formula  symmetry  case  functional  volume [Å³/atom]  experiment
BaSi2 (barium silicide)  P4_332  +2.4% (001) biaxial strain  vdW-DF-C09  25.8  unstrained BaSi2 (P-3m1): volume 25.20 Å³/atom (diffraction)
MgHfPd2  Cmmm  -  r²SCAN  17.4  -
TaMo3S4Se2Te2  P3m1  -  rVV10  21.3  -
LiIr  P-6m2  -  AM05  13.2  volume 13.36 Å³/atom (diffraction)